We ran vdW-DF-cx on ordered Sr1.75Ca0.25Ni (No. 1) (remark: doubtful: it includes the strain energy of another functional's geometry) and found that its formation energy is 0.0 eV atom⁻¹. When Ti2Co2Cu (No. 127) is calculated with DFT (PBEsol), the density of states within about 0.2 eV of the Fermi energy is 0.841 states/eV per atom, the Hill shear modulus is 64.44 GPa, the aggregate Young's modulus Y (VRH) is 172.4 GPa, the c11 is 245.4 GPa, the c12 is 148.7 GPa and the c13 is 138.2 GPa. When a Mg-on-Ti substitution (12-fold site) in Ti5Se4 (No. 87) (substitution level 1/15) is calculated with optB88-vdW, the density of states within about 0.4 eV of the Fermi energy is 0.752 states/eV per atom. When Ga2Te2Se (No. 9) is calculated with hybrid DFT (HSE06), the formation energy referenced to the Cc phases of Ga2Se3 and Ga2Te3 is 0.142 meV/atom. When bixbyite In2O3 (No. 206) is calculated with GW (G0W0@r2SCAN), the calculated largest gap near EF is 2.309 eV and the calculated HOMO-LUMO energy gap ΔEHL is 2.309 eV. When it is measured, the optical gap is 3.7 eV (roughly, the onset of strong absorption, above a weak onset, at an unstated temperature). When YAgCu (No. 107) is calculated with DFT-LDA (remark: doubtful: it includes the strain energy of another functional's geometry), the formation energy is -0.2 eV atom⁻¹. We ran DFT (PBEsol) on a neutral Ni antisite on the Hf site in HfNi4Al3 (No. 166) (supercell of 32 atoms) and found that its density of states within about 0.4 eV of the Fermi energy is 0.539 states/eV per atom. We ran TASK on chalcopyrite ZnSnP2 (No. 122) and found that its calculated largest gap near EF is 1.870 eV and its calculated HOMO-LUMO energy gap ΔEHL is 1.870 eV. Measurements on it find a band gap of 1.45 eV (chalcopyrite, 300 K, direct, undoped). When a (100)-oriented Ag2H2F5 surface (No. 71) (film thickness 7.1 Å) is calculated with DFT-LDA (remark: doubtful: it includes the strain energy of another functional's geometry), the γ_surf is 0.4 J/m^2. We ran DFT (PBEsol) on AgPtAu2Al4 (P21) (remark: doubtful: it relaxed to a cell whose proportions differ from the given one's by over 8%) and found that its density of states within about 0.4 eV of the Fermi energy is 0.183 states/eV per atom and its formation energy referenced to the P-1 phases of AgAuAl2 and PtAuAl2 is -6.117 meV/atom. When a Pb-on-Nb substitution (12-fold site) in Nb3B2 (No. 127) (x_Pb = 4.17%) is calculated with DFT (r2SCAN), the unit-cell edge length a is 6.224 Å, the cell length c is 3.310 Å, the mean distance between the dopant and its 12 nearest neighbours is 2.812 Å and the atomic volume change ΔΩ/Ω0 is 1.006 %. We ran PET-OMat-S (machine-learned potential) on a (100)-oriented Cu2Sb-type MnAlGe surface (No. 129) (film thickness 7.7 Å) and found that its γ_surf is 1.3 J/m^2.